1. YMoN<sub>3</sub> (C2/c): r2SCAN meta-GGA mass density 5.06 g/cm³, E<sub>hull</sub> (compound itself excluded from the hull) -63 meV per atom, cohesive energy (E<sub>coh</sub>) 5.94 eV/atom
2. Te<sub>2</sub>Se (P6<sub>3</sub>mc): r2SCAN+rVV10 modulus of elasticity in shear 14 GPa, tensile modulus 36 GPa
3. Sc2GaAs (Cmcm): r2SCAN meta-GGA magnetization M 0.00 μ_B/atom
4. tetragonal Cr<sub>2</sub>B, (310) slab, no spin: r2SCAN meta-GGA work function φ 4.66 eV [lab value: Cr2B (phase not stated): work function = 2.58 eV (298 K)]
5. C14 HfAl<sub>2</sub>: r2SCAN meta-GGA magnetization M 0.00 μ_B/atom
6. LiMo<sub>2</sub>O<sub>4</sub> (Imma): r2SCAN+U+rVV10 magnetization M 0.00 μ_B/atom
7. GaAl2N3 (Cm): r2SCANh computed min. direct gap 4.69 eV, computed band gap with SOC 4.68 eV, mass density 4.30 g/cm³, E<sub>hull</sub> (compound itself excluded from the hull) 6 meV per atom [lab value: GaAl2N3 (alloy, P63mc): band gap = 4.87 eV (film, optical transmittance and reflectance)]
8. TlHgO (C2/m): Boltzmann equation in the hybrid HSE06+D3 (remark: relaxed again to a volume 13% smaller than its try's) κ<sub>ph</sub> anisotropy ratio (max/min, 300 K, HSE06-BTE) 4.61, coherence fraction κ<sub>C</sub>/κ<sub>L</sub> at 300 K (HSE06, BTE) 5.00 %, average phonon linewidth-to-frequency ratio at 300 K from the Boltzmann transport equation with HSE06 3.20 %, lattice thermal conductivity along the least conductive direction at 300 K (BTE, HSE06) 0.90 W m-1 K-1, HSE06 lattice thermal conductivity κ<sub>lat</sub> at 300 K, averaged over x, y and z 2.22 W m-1 K-1